Computed values

Crystal; Symmetry; System; Functional; Remark; Result; observed
AlZnCa; C2/m; -; DFT-r2SCAN; -; ΔH_f -0.34 eV/atom; -
PtBaGe3; Fmm2; -; DFT-r2SCAN; -; density of states within about 0.4 eV of the Fermi energy 0.322 states/eV per atom; -
WNbSSe3; P3m1; -; GFN1-xTB (tight binding); "doubtful: it relaxed to a cell whose proportions differ from the given one's by over 8%; without LO-TO splitting"; highest optical phonon frequency at Γ 329 cm^-1; -
ordered Sn0.125Ge0.75Si0.125; P3m1; 0.5 GPa; DFT-r2SCAN; -; relative volume change -0.714 %; -
PbRh4Sr4Si3; I4mm; -; DFT-PBEsol; without LO-TO splitting; highest optical phonon frequency at Γ 354 cm^-1; -
alpha-SnS; Pnma; ε_biax = -2.25% in the (001) plane, all other strains zero; DFT-HSE06; -; theoretical bandgap energy 1.01 eV; unstrained SnS (Pnma): band gap = 1.01 eV (powder, diffuse reflectance spectroscopy)
Ga4Sr3; Immm; -; DFT-r2SCAN; without LO-TO splitting; highest optical phonon frequency at Γ 201 cm^-1; -
Ca2Sr2I3Br5; Cm; -; DFT-r2SCAN; -; electron band mass 0.78 mₑ; -
Al2Mo; Cmmm; same cell size and shape as TaAl2; MN15-L; -; density of states within about 0.2 eV of the Fermi energy 0.740 states/eV per atom; -
SrRuNiSi2; I-4m2; -; DFT-r2SCAN; -; "phonon-limited basal-plane resistivity at 300 K 22.35 micro-ohm cm; phonon resistivity ρ_ph parallel to c at T = 300 K 18.21 micro-ohm cm; total EPC strength λ 0.277; electron MFP at 300 K 9.728 nm"; -
LaHF2; R3m; -; HSE06+D3; -; cell volume per atom 13.0 Å³/atom; -
ordered Si0.5Ge2.5P4; Cc; -; PET-MAD-S 1.6 (machine-learned potential); -; bulk elastic modulus 51 GPa; -
Sn2Pt; Pnnm; -; DFT (LDA); -; density of states within about 0.2 eV of the Fermi energy 0.464 states/eV per atom; -
NiHfAs; P6_3/mmc; -; AM05; -; density of states within about 0.2 eV of the Fermi energy 0.618 states/eV per atom; -
Al4CoMn5Fe2; I4mm; -; DFT-r2SCAN; -; cell volume per atom 13.2 Å³/atom; -
ordered NbAs0.5P0.5; Pc; -; DFT-r2SCAN; -; ΔH_f -0.94 eV/atom; -
Al3ScGaN5; P1; -; DFT-PBEsol; -; ΔH_f -1.28 eV/atom; -
C16 Zr2Fe; -; -; DFT-r2SCAN; -; cell volume per atom 18.6 Å³/atom; volume = 19.01 Å³/atom (diffraction)
SnInRhRu; F-43m; -; SOGGA11; without LO-TO splitting; highest optical phonon frequency at Γ 166 cm^-1; -
monoclinic InSe; C2/m; +3.38% shear strain between [010] and [100]; HSE06+D3(BJ); -; "theoretical smallest valence-to-conduction band gap at the same k-point 1.712 eV; strain energy per atom 2.350 meV atom⁻¹; tangential stress 0.919 GPa"; unstrained InSe (layered): smallest direct gap = 1.42 eV (optical)
Sn5Ge4Pb3; P3m1; -; PET-OMAD-S (machine-learned potential); -; "arithmetic mean of the Voigt and Reuss shear moduli 16.97 GPa; Young's modulus (Voigt–Reuss–Hill average) 44.76 GPa; C11 64.12 GPa; C12 31.30 GPa; C13 25.37 GPa; C33 78.28 GPa"; -
AlAu2; C2/m; -; DFT-PBEsol; without LO-TO splitting; highest optical phonon frequency at Γ 297 cm^-1; -
Cd6SeTe5; R3; -; DFT-r2SCAN; -; hole effective mass (harmonic mean over directions) 0.252 mₑ; -
YLaO2BrI; Imm2; -; SCAN+rVV10; -; cell volume per atom 23.1 Å³/atom; -